SrCa3Hf4O12 in Pm, P substituting for O (site 4 of 8), 1 in 24 | HSE06 hybrid DFT | computed largest gap near E_F 2.418 eV | computed energy gap between occupied and unoccupied states 1.731 eV | total magnetization of the cell 1 Bohr magnetons | largest atomic spin magnetic moment 0.489 Bohr magnetons
ordered MgPbS1.75Se0.25 in C2/m, no. 12, Li on the Mg site (next to 5 S and 1 Se), sublattice concentration 1/8 | GGA-PBEsol | computed largest gap near E_F 0.532 eV | computed energy gap between occupied and unoccupied states 0.000 eV
BaMnCO3F2 in P6_3/m, no. 176 | DD-r2SCANH | computed largest gap near E_F 7.636 eV | computed energy gap between occupied and unoccupied states 7.636 eV | largest atomic spin magnetic moment 4.414 Bohr magnetons
GeO2 (germanium oxide) in I-4, no. 82, Sb on the Ge site, sublattice concentration 1/12 | HSE06 hybrid DFT | computed largest gap near E_F 2.336 eV | computed energy gap between occupied and unoccupied states 1.976 eV | total magnetization of the cell 1 Bohr magnetons | largest atomic spin magnetic moment 0.223 Bohr magnetons [expt.: undoped GeO2 (rutile, P42/mnm): band gap = 4.68 eV]
scheelite-type calcium molybdate | CAM-B3LYP | computed largest gap near E_F 8.067 eV | computed energy gap between occupied and unoccupied states 8.067 eV [expt.: band gap = 3.87 eV (powder, optical band gap)]
CrBO4 in I-4, no. 82, neutral Cr vacancy, 30-atom supercell | HSE06 hybrid DFT (remark: doubtful) | computed largest gap near E_F 1.306 eV
β-TaNO, Lu on the Ta site, dopant: Lu, 25% | HSE06 hybrid DFT (remark: doubtful: the moment doesn't fit the electron count, so bands are partly filled on this k-mesh) | computed largest gap near E_F 0.683 eV | computed energy gap between occupied and unoccupied states 0.000 eV | total magnetization of the cell 0.667 Bohr magnetons | largest atomic spin magnetic moment 0.245 Bohr magnetons [expt.: undoped TaNO (P21/c): band gap = 2.5 eV (approximate value)]
RbPO3 (rubidium metaphosphate) in P2_1/c, no. 14 | r2SCAN meta-GGA | computed largest gap near E_F 6.060 eV | computed energy gap between occupied and unoccupied states 6.060 eV
BeGePAs in I2_12_12_1, no. 24, neutral P vacancy, 64-atom supercell | DD-r2SCANH (remark: doubtful) | computed largest gap near E_F 0.573 eV
GaSF, freestanding sheet | r2SCAN meta-GGA | computed largest gap near E_F 4.382 eV | computed energy gap between occupied and unoccupied states 4.382 eV
wolframite-type scandium niobate, Y on the Sc site, sublattice concentration 1/4 | DFT-LDA | computed largest gap near E_F 3.452 eV | computed energy gap between occupied and unoccupied states 3.452 eV [expt.: ScNbO4 (P2/c): optical gap = 4.8 eV (from a fit with excitons, not a Tauc plot, at room temperature, by diffuse reflectance, on a powder)]
In2Al4N5As in P3m1 | revM06 (remark: doubtful) | computed largest gap near E_F 0.456 eV | computed energy gap between occupied and unoccupied states 0.456 eV
RaAgSF in P4/nmm, no. 129, Cd on the Ag site, sublattice concentration 1/8 | r2SCAN+rVV10 | computed largest gap near E_F 1.556 eV | computed energy gap between occupied and unoccupied states 0.000 eV
β-lithium orthotantalate in C2/c, no. 15 | GGA-PBEsol | computed largest gap near E_F 4.575 eV | computed energy gap between occupied and unoccupied states 4.575 eV [expt.: smallest direct gap = 4.85 eV (diffuse reflectance)]
YInSe3 in R3m, no. 160 | DFT-LDA | computed largest gap near E_F 0.488 eV | computed energy gap between occupied and unoccupied states 0.488 eV
ordered Ge0.7Si0.3 in Cm, no. 8 | GGA-PBEsol (remark: doubtful: the k-points may have missed a band edge, or a crossing of bands) | computed largest gap near E_F 0.429 eV | computed energy gap between occupied and unoccupied states 0.429 eV
KAcCl4 in P4/mmm, no. 123, Cs on the K site, sublattice concentration 1/4 | HSE06 hybrid DFT | computed largest gap near E_F 5.813 eV | computed energy gap between occupied and unoccupied states 5.813 eV
ordered Ga0.75Al0.25P0.375As0.625 in Pm, no. 6, neutral As on the Al site (site 1 of 2), 32-atom supercell | HSE06 hybrid DFT | computed largest gap near E_F 0.304 eV | computed energy gap between occupied and unoccupied states 0.184 eV
NaYP2O7 (sodium yttrium pyrophosphate) in P2_1, no. 4, Sb on the P site (site 1 of 2), sublattice concentration 1/8 | B3LYP | computed largest gap near E_F 5.819 eV | computed energy gap between occupied and unoccupied states 5.819 eV
Ruddlesden-Popper Sr2TiO4 in I4/mmm, Mg substituting for Sr, 1 in 10 | r2SCANh | computed largest gap near E_F 3.342 eV | computed energy gap between occupied and unoccupied states 3.342 eV [expt.: undoped Sr2TiO4 (I4/mmm): band gap = 3.25 eV (powder, photoelectrochemical photocurrent spectrum)]
Cu2CdSnS3Se in Cm, neutral Cu vacancy, 32-atom cell | PBEsol+D3 | computed largest gap near E_F 0.299 eV | computed energy gap between occupied and unoccupied states 0.000 eV
Na2AgTlF6 in R3, no. 146, neutral Tl vacancy, 40-atom supercell | DFT-LDA (remark: doubtful) | computed largest gap near E_F 1.234 eV
ordered Hg0.5Zn0.5Se in Pmn2_1, no. 31 | B3LYP+SOC | computed largest gap near E_F 0.925 eV | computed energy gap between occupied and unoccupied states 0.925 eV
stannite Ag2CdSnS4 | r2SCAN+rVV10 | computed largest gap near E_F 0.610 eV | computed energy gap between occupied and unoccupied states 0.610 eV